crystal & space group & system & measured & functional & remark & result \\
\hline
ordered AlP$_{0.5}$Sb$_{0.5}$ & No. 160 & under 1 GPa pressure & - & r2SCAN & - & lowest optical phonon at the zone centre (negative if imaginary) 78.55 cm⁻¹; mean lattice thermal conductivity at 300 K 40.45 W/(m K); lattice thermal conductivity across the c axis at 300 K 44.67 W/(m K); lattice thermal conductivity along the c axis at 300 K 31.99 W/(m K); mean lattice thermal conductivity at 300 K with a single isotope of each element 41.52 W/(m K) \\
SnGaZn$_{2}$Zr$_{2}$ & No. 187 & - & - & r2SCAN & - & density 7.559 g/cm³; mean distance to the nearest neighbour 2.682 Å; lattice constant a 4.374 Å; lattice constant c 6.651 Å; mean distance from the Sn site to its 3 nearest neighbours 2.525 Å \\
HfPbO$_{3}$ & No. 46 & - & HfPbO3 (perovskite, Pbam): band gap = 3.4 eV (optical measurement) & GW (G₀W₀@r²SCAN) & - & theoretical band gap 2.57 eV \\
SnPd$_{5}$Y & No. 123 & - & - & PET-OMAD-S (machine-learned potential) & - & energy of formation -0.69 eV/atom \\
AgLa$_{2}$Mg & No. 225 & - & - & HSE06 & without LO-TO splitting & top optical phonon 197 cm-1 \\
GaTiZr$_{2}$ & No. 123 & - & - & SevenNet-l3i5 (machine-learned potential) & - & shear modulus (Hill average) 14.93 GPa; Young's modulus (Hill average) 42.80 GPa; elastic constant C11 130.1 GPa; elastic constant C12 81.42 GPa; elastic constant C13 104.3 GPa; elastic constant C33 124.5 GPa \\
As$_{2}$S$_{3}$ & No. 62 & - & As2S3 (P21/c): volume = 23.38 Å³/atom (diffraction) & r²SCAN+D3(BJ)-ATM & - & volume 22.1 Å³/atom \\
VTiB$_{4}$ & No. 191 & - & - & PBEsol+DMFT & - & theoretical band gap 0.00 eV \\
Al$_{4}$CuIr$_{2}$ & No. 166 & - & - & PBEsol & - & density of states within about 0.2 eV of the Fermi level 0.256 states/eV per atom \\
In$_{3}$BN$_{3}$P & No. 156 & +1% (11-20) biaxial strain & - & HSE06 & - & volume 14.9 Å³/atom \\
Al$_{6}$Zn$_{3}$Zr$_{2}$Hf & No. 12 & - & - & PET-MAD-S 1.6 (machine-learned potential) & - & volume 16.5 Å³/atom \\
cotunnite-type PbBr$_{2}$ & No. 62 & - & - & PBEsol & - & shear modulus (Hill average) 7.38 GPa; Young's modulus (Hill average) 19.97 GPa; Poisson's ratio (Hill average) 0.353; longitudinal speed of sound in a polycrystal 2.184 km/s; transverse speed of sound in a polycrystal 1.040 km/s \\
GaNi$_{4}$Sc & No. 65 & - & - & BEEF-vdW & without LO-TO splitting & top optical phonon 348 cm-1 \\
AgInAl3 & I4mm & - & - & HSE06 & doubtful & density of states within about 0.4 eV of the Fermi level 0.239 states/eV per atom \\
Sr2CaInC & No. 123 & - & - & r2SCAN & without LO-TO splitting & top optical phonon 299 cm-1 \\
Ni$_{2}$TaTi$_{3}$ & No. 42 & - & - & mBEEF & - & density of states within about 0.2 eV of the Fermi level 1.063 states/eV per atom \\
IrLiCs$_{2}$Cl$_{6}$ & No. 164 & - & - & r2SCAN & - & lowest optical phonon at the zone centre (negative if imaginary) 41.89 cm⁻¹; mean electronic relative permittivity 2.996; long-wavelength refractive index (mean over directions) 1.731; birefringence (extraordinary less ordinary index) 0.011 \\
SbAsS$_{2}$F$_{2}$ & No. 31 & - & - & HSE06+D3(BJ) & - & theoretical smallest direct gap 2.140 eV; hole mass (harmonic mean over directions) 0.969 m_e \\
VHfSi & No. 129 & - & - & HSE06 & - & density of states within about 0.2 eV of the Fermi level 0.330 states/eV per atom \\
PbHf$_{3}$ & No. 63 & - & - & HSE06 & - & lowest optical phonon at the zone centre (negative if imaginary) 54.54 cm⁻¹ \\
GaAgZn$_{2}$ & No. 123 & - & - & r2SCAN & - & density 8.124 g/cm³; mean distance to the nearest neighbour 2.792 Å; lattice constant a 2.792 Å; lattice constant c 8.083 Å; mean distance from the Zn site to its 13 nearest neighbours 2.902 Å \\
Al$_{7}$AsSb$_{6}$ & No. 160 & - & - & PBEsol & - & lowest optical phonon at the zone centre (negative if imaginary) 29.73 cm⁻¹; mean lattice thermal conductivity at 300 K 25.16 W/(m K); lattice thermal conductivity across the c axis at 300 K 26.84 W/(m K); lattice thermal conductivity along the c axis at 300 K 21.80 W/(m K); mean lattice thermal conductivity at 300 K with a single isotope of each element 25.55 W/(m K) \\
RhCo$_{2}$Fe & No. 119 & under 4 GPa pressure & - & rev-vdW-DF2 & - & net moment 1.38 μB/atom \\
ReSnS$_{4}$ & No. 160 & - & - & r²SCAN+D3(BJ) & - & density 5.943 g/cm³; mean distance to the nearest neighbour 2.487 Å; lattice constant a 3.416 Å; lattice constant c 35.92 Å; mean distance from the Re site to its 6 nearest neighbours 2.419 Å \\
4H-SnS$_{2}$ & No. 186 & under +3.6% shear between [0001] and [1-100] & unstrained SnS2 (CdI2 type (C6), P-3m1): smallest direct gap = 2.88 eV (direct transition, optical absorption) & HSE06+D3 & - & theoretical smallest direct gap 2.533 eV; energy relative to the unstrained cell 0.512 meV/atom; shear stress 0.195 GPa \\
CsH$_{2}$I & No. 59 & - & - & PBEsol+D3(BJ) & without LO-TO splitting & top optical phonon 3944 cm-1 \\
TiRh2 & P63/mmc & - & - & r2SCAN & - & resistivity times mean free path, ρλ (along c) 7.765 10⁻¹⁶ Ω m² \\
Al$_{4}$YSr & No. 216 & - & - & HSE12s+SOC & - & lowest optical phonon at the zone centre (negative if imaginary) 144.3 cm⁻¹ \\
NbRh & P4/mmm & - & volume = 15.38 Å³/atom (diffraction) & SCAN & - & volume 15.5 Å³/atom \\
LiGaSeS & I212121 & -1.5% biaxial strain in the (001) plane & - & PBEsol & - & static permittivity 8.3 \\
In$_{2}$Pd$_{3}$S$_{2}$ & No. 166 & - & - & r2SCAN & - & density 7.674 g/cm³; mean distance to the nearest neighbour 2.486 Å; lattice constant a 5.801 Å; lattice constant c 13.66 Å; mean distance from the Pd site to its 2 nearest neighbours 2.336 Å \\
HfTlS$_{2}$Cl & No. 11 & - & - & HSE06 & - & mean distance from Hf to its 6 nearest neighbours 2.539 Å \\